First-principles data

Compound & Symmetry & System & Method & Result & experiment \\
\hline
AlGa2BN4 & P3m1, #156 & at a pressure of 4 GPa & PBEsol & unit cell dimension a 3.000 Å; c 9.862 Å; calculated density 5.038 g/cc; mean nearest-neighbour (NN) spacing 1.770 Å; distance from aluminum to the closest atom in its first coordination shell 1.854 Å; longest Al bond length in the first coordination shell 1.855 Å & - \\
Cu3Ni & R-3m, #166 & biaxial ε∥ = +1%, (0001) plane & PBE & unit cell dimension a 2.560 Å; c 24.79 Å; calculated density 8.830 g/cc; mean nearest-neighbour (NN) spacing 2.528 Å; distance from copper to the closest atom in its first coordination shell 2.517 Å; longest Cu bond length in the first coordination shell 2.563 Å & - \\
ZnSn3O4 & Pmm2, #25 & biaxial ε∥ = +3%, (001) plane & PBE+D3(BJ) & unit cell dimension a 3.927 Å; unit-cell parameter b 8.000 Å; c 4.585 Å; calculated density 5.598 g/cc; mean nearest-neighbour (NN) spacing 2.144 Å; distance from oxygen to the closest atom in its first coordination shell 2.029 Å & - \\
Al4TeSe2S & P3 & - & PBE+D3(BJ) & unit cell dimension a 6.516 Å; c 16.45 Å; calculated density 3.503 g/cc; mean nearest-neighbour (NN) spacing 2.431 Å; distance from sulfur to the closest atom in its first coordination shell 2.296 Å; longest S bond length in the first coordination shell 2.336 Å & - \\
AlGaAsSb & P3m1, #156 & - & PBEsol & unit cell dimension a 4.158 Å; c 6.861 Å; calculated density 4.742 g/cc; mean nearest-neighbour (NN) spacing 2.509 Å; distance from arsenic to the closest atom in its first coordination shell 2.466 Å; longest As bond length in the first coordination shell 2.512 Å & - \\
Al7CuRu8 & I4/mmm, #139 & biaxial ε∥ = +1%, (001) plane & r²SCAN & unit cell dimension a 8.510 Å; c 5.890 Å; calculated density 8.261 g/cc; mean nearest-neighbour (NN) spacing 2.576 Å; distance from aluminum to the closest atom in its first coordination shell 2.585 Å; longest Al bond length in the first coordination shell 2.607 Å & - \\
WHf2SiC4 & P3m1, #156 & at a pressure of 6 GPa & r²SCAN & unit cell dimension a 3.339 Å; c 11.02 Å; calculated density 9.628 g/cc; mean nearest-neighbour (NN) spacing 1.984 Å; distance from silicon to the closest atom in its first coordination shell 1.887 Å; longest Si bond length in the first coordination shell 1.988 Å & - \\
periclase (magnesium oxide) & - & - & PBEsol & unit cell dimension a 4.216 Å; calculated density 3.571 g/cc; mean nearest-neighbour (NN) spacing 2.108 Å; min. NN distance for Mg 2.108 Å & a = 4.211 Å (NaCl type), density = 3.58 g/cm³ (Irtran 5) \\
TiBaO2S & P4/mmm, #123 & - & PBEsol & unit cell dimension a 4.088 Å; c 4.759 Å; calculated density 5.203 g/cc; mean nearest-neighbour (NN) spacing 2.281 Å & - \\
cubic perovskite lead titanate & - & starting from the Pm-3m structure & PBE & unit cell dimension a 3.969 Å; calculated density 8.050 g/cc; mean nearest-neighbour (NN) spacing 2.149 Å; min. NN distance for Pb 2.806 Å & a = 3.961 Å (cubic perovskite); PbTiO3 (P4mm): density = 7.9 g/cm³ (single crystal) \\
TiW2ZrSi4 & Pm, #6 & - & PBEsol & unit cell dimension a 4.895 Å; unit-cell parameter b 3.948 Å; c 6.140 Å; calculated density 8.666 g/cc; mean nearest-neighbour (NN) spacing 2.513 Å; conventional unit cell angle β 91.09 degrees & - \\
monoclinic double perovskite barium neodymium niobate & C2/m, #12 & - & PBEsol & unit cell dimension a 10.36 Å; unit-cell parameter b 5.985 Å; c 6.052 Å; calculated density 6.594 g/cc; mean nearest-neighbour (NN) spacing 2.162 Å; conventional unit cell angle β 125.3 degrees & b = 6.045 Å (X-ray powder diffraction, on the paper's own axes); Ba2NdNbO6 (Fm-3m): density = 6.534 g/cm³ \\
GaInN2 & P3m1, #156 & -1.5% [1-100] uniaxial strain & PBE & unit cell dimension a 3.365 Å; c 5.577 Å; calculated density 6.391 g/cc; mean nearest-neighbour (NN) spacing 2.011 Å; distance from nitrogen to the closest atom in its first coordination shell 1.944 Å; longest N bond length in the first coordination shell 2.196 Å & - \\
AlInAsSb & P3m1, #156 & - & PBEsol & unit cell dimension a 4.295 Å; c 7.136 Å; calculated density 4.930 g/cc; mean nearest-neighbour (NN) spacing 2.611 Å; distance from aluminum to the closest atom in its first coordination shell 2.569 Å; longest Al bond length in the first coordination shell 2.668 Å & - \\
Pr4RuFe3Si4 & P-4m2 & - & PBE & unit cell dimension a 4.104 Å; c 14.19 Å & - \\
Fe2Si3 & P-4c2, #116 & biaxial ε∥ = +2.25%, (001) plane & PBEsol & unit cell dimension a 5.394 Å; c 8.246 Å; calculated density 5.425 g/cc; mean nearest-neighbour (NN) spacing 2.222 Å; distance from silicon to the closest atom in its first coordination shell 2.206 Å; longest Si bond length in the first coordination shell 2.478 Å & - \\
Ta2NbO6 & P-3m1, #164 & biaxial ε∥ = -1.2%, (0001) plane & PBE & unit cell dimension a 3.583 Å; c 8.354 Å; calculated density 9.846 g/cc; mean nearest-neighbour (NN) spacing 2.105 Å; distance from tantalum to the closest atom in its first coordination shell 2.046 Å; longest Ta bond length in the first coordination shell 2.207 Å & - \\
Ge2SSe & - & sheet & PBEsol & unit cell dimension a 3.851 Å; unit-cell parameter b 4.037 Å; mean nearest-neighbour (NN) spacing 2.443 Å; thickness between the outermost atoms 2.492 Å & - \\
hexagonal Na3Sb & P63/mmc & +0.75% biaxial strain in the (0001) plane & PBEsol & unit cell dimension a 5.344 Å; c 9.420 Å; calculated density 2.719 g/cc; mean nearest-neighbour (NN) spacing 3.109 Å; distance from antimony to the closest atom in its first coordination shell 3.085 Å; longest Sb bond length in the first coordination shell 3.465 Å & unstrained Na3Sb (P63/mmc): a = 5.366 Å; unstrained Na3Sb (hexagonal, P63/mmc): density = 2.67 g/cm³ (calculated from crystal structure) \\
B2PAs & P-4m2, #115 & - & r²SCAN & unit cell dimension a 3.292 Å; c 4.662 Å; calculated density 4.190 g/cc; mean nearest-neighbour (NN) spacing 2.000 Å & - \\
GeSiO4 & C2221, #20 & - & PBEsol & unit cell dimension a 7.076 Å; unit-cell parameter b 7.080 Å; c 7.014 Å; calculated density 3.114 g/cc; mean nearest-neighbour (NN) spacing 1.649 Å; distance from oxygen to the closest atom in its first coordination shell 1.630 Å & - \\
MoSTe & Cm, #8 & +4.5% [001] uniaxial strain & PBE+D3(BJ) & unit cell dimension a 13.35 Å; unit-cell parameter b 3.301 Å; c 5.983 Å; calculated density 6.584 g/cc; mean nearest-neighbour (NN) spacing 2.512 Å; distance from sulfur to the closest atom in its first coordination shell 2.413 Å & - \\
ZrSeTe & - & sheet & PBEsol & unit cell dimension a 3.798 Å; mean nearest-neighbour (NN) spacing 2.735 Å; thickness between the outermost atoms 3.390 Å; distance from tellurium to the closest atom in its first coordination shell 2.898 Å; longest Te bond length in the first coordination shell 2.898 Å & - \\
Hf2ZrV & Imm2 & +0.5% biaxial strain in the (001) plane & PBE & unit cell dimension a 3.398 Å; unit-cell parameter b 9.892 Å; c 4.907 Å; calculated density 10.05 g/cc; mean nearest-neighbour (NN) spacing 2.817 Å; distance from hafnium to the closest atom in its first coordination shell 2.798 Å & - \\
AlGa4TaTi4 & C2/m, #12 & +1% [001] uniaxial strain & PBE & unit cell dimension a 8.980 Å; unit-cell parameter b 3.967 Å; c 9.035 Å; calculated density 6.998 g/cc; mean nearest-neighbour (NN) spacing 2.804 Å; distance from titanium to the closest atom in its first coordination shell 2.800 Å & - \\
ReHfS2Se2 & P-6m2, #187 & biaxial ε∥ = +2.4%, (0001) plane & rev-vdW-DF2 & unit cell dimension a 3.525 Å; c 12.27 Å; calculated density 7.381 g/cc; mean nearest-neighbour (NN) spacing 2.563 Å; distance from selenium to the closest atom in its first coordination shell 2.661 Å; longest Se bond length in the first coordination shell 2.661 Å & - \\
Ti3Ta4C7 & Cm, #8 & - & PBEsol & unit cell dimension a 13.51 Å; unit-cell parameter b 3.107 Å; c 7.596 Å; calculated density 10.69 g/cc; mean nearest-neighbour (NN) spacing 2.169 Å; conventional unit cell angle β 112.0 degrees & - \\
NiIrRu2Si8 & P2/m, #10 & biaxial ε∥ = +0.5%, (001) plane & r²SCAN & unit cell dimension a 6.854 Å; unit-cell parameter b 3.932 Å; c 6.868 Å; calculated density 6.451 g/cc; mean nearest-neighbour (NN) spacing 2.376 Å; distance from silicon to the closest atom in its first coordination shell 2.329 Å & - \\
VTi3Si2Ge2 & Pmmm, #47 & at a pressure of 4 GPa & PBE & unit cell dimension a 3.560 Å; unit-cell parameter b 4.383 Å; c 7.481 Å; calculated density 5.633 g/cc; mean nearest-neighbour (NN) spacing 2.570 Å; distance from titanium to the closest atom in its first coordination shell 2.567 Å & - \\
CdCl2-type nickel chloride & - & at a pressure of 3 GPa & rev-vdW-DF2 & unit cell dimension a 3.400 Å; c 16.15 Å; calculated density 3.993 g/cc; mean nearest-neighbour (NN) spacing 2.360 Å; min. NN distance for Ni 2.360 Å & NiCl2 (R-3m) at ambient pressure: a = 3.478, c = 17.41 Å, density = 3.55 g/cm³ \\
ThIr2Si2 & P4/nmm & -1.5% biaxial strain in the (001) plane & r²SCAN & unit cell dimension a 4.114 Å; c 10.08 Å; calculated density 13.09 g/cc; mean nearest-neighbour (NN) spacing 2.576 Å; distance from silicon to the closest atom in its first coordination shell 2.432 Å; longest Si bond length in the first coordination shell 2.438 Å & - \\
YLaNa2O4 & C2/m, #12 & - & r²SCAN & unit cell dimension a 11.19 Å; unit-cell parameter b 3.509 Å; c 6.165 Å; calculated density 4.700 g/cc; mean nearest-neighbour (NN) spacing 2.353 Å; conventional unit cell angle β 99.62 degrees & - \\